DFT results

With r2SCAN meta-GGA, we obtain for the (100) surface of α-cristobalite SiO2 in P41212 (12.7 Å film) a calculated band gap of 2.91 eV. When bulk SiO2 (phase not stated) is measured, the band gap is 9.0 eV (300 K).
With PBE0@PBE, we obtain for monoclinic YNbO4(001) surface in P2/c, no. 13 (t_film = 5.3 Å) a calculated band gap of 6.71 eV. Experiment gives bulk YNbO4 (C2/c) a band gap of 4.1 eV (powder, absorption edge and luminescence excitation).
With HSE06@PBE, we obtain for M'-type YTaO4 a calculated band gap of 5.95 eV. In experiments on it, the optical gap is 5.1 eV (at an unstated temperature, from absorption and luminescence, on a powder).
Calculations on monoclinic Ta5NbW6 in Cm, no. 8 with DFT-LDA yield a calculated band gap of 0.00 eV.
With r2SCAN meta-GGA, we obtain for monoclinic ordered Al0.75Ga0.25P0.25As0.75 in Pm, no. 6 a calculated band gap of 1.62 eV.
Calculations on orthorhombic La2S3(010) surface in Pnma, no. 62 (t_film = 6.1 Å) with HSE06@PBE yield a calculated band gap of 2.99 eV. As measured, bulk La2S3 (phase not stated) has a band gap of 2.91 eV.
With HSE06@PBE, we obtain for monoclinic ordered GeS0.5Se0.25Te0.25 in Cm, no. 8 a calculated band gap of 1.16 eV.
Calculations on the (110) surface of Hf2TiC3 in I4/mmm (4.5 Å film) with DFT (PBEsol) yield a calculated band gap of 0.00 eV.